Formula	Symmetry	Case	Theory	Remark	Result	experiment
LaNiCuGa (11-20) surface	R3m	10.5 Å film	r2SCAN+rVV10	-	electronic DOS in a window of about ±0.2 eV centered on the Fermi energy 0.761 states/eV per atom	-
AlB2-type scandium diboride	-	Pb(Sc), 6.25% Pb	r2SCAN	-	unit cell dimension a 3.138 Å; c lattice constant 3.588 Å; mean dopant–neighbour distance over the 12 closest atoms 2.665 Å; per-atom volume change ΔV/V0 1.461 %	-
TiGa6	P63/mmc	-	r2SCAN	-	unit cell dimension a 5.552 Å; c lattice constant 8.875 Å	-
LaPd2GaGe (100) surface	P4/nmm	8.6 Å film	rMS-RPBEl	-	work function 3.71 eV	-
LiCaCoH6	-	(110) film, about 9 Å thick, with Cl for the outermost H	r2SCAN	-	electronic DOS in a window of about ±0.2 eV centered on the Fermi energy 0.072 states/eV per atom	-
TiNbSe	P4/nmm	sheet, 2 layers	r2SCAN+rVV10	-	cleavage energy Ecl 0.53 J m-2	-
CsAuH3	I4/mmm	Ba(Cs), 1 in 6	PET-OMat-S (machine-learned potential)	-	ΔE_sub -0.61 eV	-
HfZrCS	P-3m1	neutral V(S), 32-atom cell, from the pure elements	SevenNet-l3i5 (machine-learned potential)	-	formation enthalpy 3.55 eV	-
Hf3ZrS2Se6	P1	neutral V(Hf) (next to 2 S and 4 Se), 36-atom cell, from the pure elements	TM	doubtful: it includes the strain energy of another functional's geometry	formation enthalpy 7.08 eV	-
TiNi2Ga	P4/mmm	neutral Ti vacancy, 32-atom cell, from the pure elements	r2SCAN	-	formation enthalpy 2.51 eV	-
YGeS (101) surface	P4/nmm	10.3 Å film	HSE06	doubtful	electronic DOS in a window of about ±0.2 eV centered on the Fermi energy 0.149 states/eV per atom	-
BaIn2O4	P21/m	-	SOGGA	-	calculated largest spacing between adjacent energy levels near the Fermi level 2.169 eV; calculated electronic gap between occupied and empty levels 2.169 eV	BaIn2O4 (monoclinic, P21/c): band gap = 2.8 eV (powder, diffuse reflectance)
Co4CdSi3	R3	-	PBEsol	-	unit cell dimension a 6.304 Å; c lattice constant 8.197 Å; ρ 7.636 g cm⁻³; mean nearest-neighbour distance 2.314 Å; average nearest-neighbor distance around Cd (CN = 13) 2.653 Å	-
ZrVB4	P6/mmm	-	HISS	-	electronic DOS in a window of about ±0.4 eV centered on the Fermi energy 0.246 states/eV per atom	-
Ba12Sr10CaMg	C2/m	-	r2SCAN	-	average nearest-neighbor distance around Ca (CN = 8) 4.231 Å; average nearest-neighbor distance around Mg (CN = 8) 3.948 Å	-
MgSb2F8	C2/m	sheet, 1 layer	HSE06+D3	-	calculated Eg (direct) 6.679 eV; hole eff. mass (directional harmonic avg.) 3.766 mₑ	-
CsRbHgF6	P3m1	-	r2SCAN+SOC	doubtful: the average over energy may be far from the value at the Fermi level itself, and can even change the other way	electronic DOS in a window of about ±0.4 eV centered on the Fermi energy 0.603 states/eV per atom	-
In4As3Sb	I-42m	Si substituting for As (site 2 of 2), 1 in 12	MACE-MPA-0 (machine-learned potential)	-	ΔE_sub 1.08 eV	-
Zr8CN7	P4/mmm	neutral V(N) (site 3 of 4), 32-atom cell	r2SCAN+SOC	-	electronic DOS in a window of about ±0.4 eV centered on the Fermi energy 0.314 states/eV per atom	-
Li2NiIn (110) surface	F-43m	10.8 Å film	PBEsol	-	surface energy γ 1.01 J m-2	-
EuZn2Sn2	P4/nmm	(100) surface, 9.1 Å film	HISS	doubtful: it includes the strain energy of another functional's geometry	surface energy γ 0.62 J m-2	-
BaCoAuP (100) surface	P4/nmm	7.6 Å film	HSE06	-	work function 3.24 eV	-
Mn3GeC	Pm-3m	Sn substituting for Ge, 1 in 7	PBEsol	-	ΔE_sub 0.24 eV	-
Cu2CdSnS2Se2	Fmm2	P substituting for Se, 1 in 8	BLYP	-	calculated electronic gap between occupied and empty levels 0.000 eV	-